DFT results

With GGA-PBEsol, we obtain for monoclinic Co5Pt3Pd2 (space group P2/m, #10) (non-spin-polarized) a theoretical band gap of 0.0 eV.
With HSEsol, we obtain for a sheet of GeSSe a theoretical band gap of 0.5 eV.
With GGA-PBEsol, we obtain for Na5SrCaP3 (space group I-4m2) a theoretical band gap of 0.6 eV.
With GGA-PBE, we obtain for monoclinic TiTa2IrCo8 (space group Cm, #8) (+2% equibiaxial strain in (001), other strain components zero) a theoretical band gap of 0.0 eV.
Calculations on cubic KSrIn3P4 (space group P-43m, #215) with r2SCAN+D3(BJ) yield a theoretical band gap of 0.6 eV.
With HSE06@PBE, we obtain for B1 aluminum nitride (-2% biaxial strain parallel to (111)) a theoretical band gap of 6.1 eV. In the lab, unstrained AlN (wurtzite, P63mc) shows a band gap of 6.2 eV (298 K).
Calculations on tetragonal ordered Sc0.5In0.5N (space group P4/mmm, #123) with HSEsol yield a theoretical band gap of 1.3 eV.
With WC, we obtain for tetragonal ordered Hf0.75Ti0.25Se2 (space group P-4m2, #115) (remark: doubtful: the gap is so narrow that the bands may be crossed or inverted) a theoretical band gap of 0.1 eV.
Calculations on orthorhombic In2B2SbP3 (space group Fmm2, #42) with HSE yield a theoretical band gap of 0.0 eV.
With GW (G0W0 from PBEsol), we obtain for tetragonal YScInN3 (space group I4mm, #107) a theoretical band gap of 1.5 eV.
With HSE06@PBE, we obtain for monoclinic ordered GeS0.25Se0.75 (space group Pm, #6) (-1.6% biaxial strain parallel to (001)) a theoretical band gap of 1.0 eV. When GeS0.25Se0.75 (alloy, Pnma) is measured, the band gap is 1.27 eV (nanostructure, diffuse reflectance).
Calculations on tetragonal BTO (space group P4mm, #99) with WC yield a theoretical band gap of 1.8 eV. In experiments on it, the band gap is 3.1 eV (single crystal).
Calculations on rhombohedral Mg2HfGeO6 (space group R3, #146) with HSE yield a theoretical band gap of 5.5 eV.
With WC, we obtain for tetragonal GeSb2Te4 (GST124) (space group I-4m2, #119) (external pressure of 1 GPa) a theoretical band gap of 0.0 eV.
Calculations on ZrSiC2 (space group P3m1) (+1.6% biaxial strain in the (0001) plane, other dimensions held) with HSE06@PBE yield a theoretical band gap of 1.7 eV.
Calculations on monoclinic Ga4PAsSb2 (space group Pm, #6) (-2.4% [100] uniaxial strain) with PBE+D3 yield a theoretical band gap of 0.0 eV.
With GGA-PBE, we obtain for Sn5C3Ge2 (space group I-4m2) (at 3 GPa) a theoretical band gap of 0.0 eV.
With PBEsol0, we obtain for tetragonal ordered AuCl0.5I0.5 (space group P4mm, #99) (remark: doubtful: the run may have ended in a false, metastable or unconverged electronic or spin state) a theoretical band gap of 0.0 eV.
With HSE06@PBE, we obtain for In8Se5S3 (space group Pm) a theoretical band gap of 1.2 eV.
With HSE, we obtain for cubic TiPtSi (space group F-43m, #216) a theoretical band gap of 1.7 eV.
With GW (G0W0 from PBE), we obtain for paraguanajuatite (bismuth(III) selenide) a theoretical band gap of 0.4 eV. In experiments on it, the band gap is 0.3 eV (rhombohedral, single crystal).
With WC, we obtain for tetragonal Pb2TiSnO6 (space group P4/mmm, #123) (external pressure of 6 GPa) a theoretical band gap of 1.8 eV.
With HSE, we obtain for cubic calcium hafnate a theoretical band gap of 5.3 eV.
Calculations on hexagonal Rh6B2Sn5 (space group P-62m, #189) (ε = +1.6% along [11-20], all other strain components zero) with GGA-PBE yield a theoretical band gap of 0.0 eV.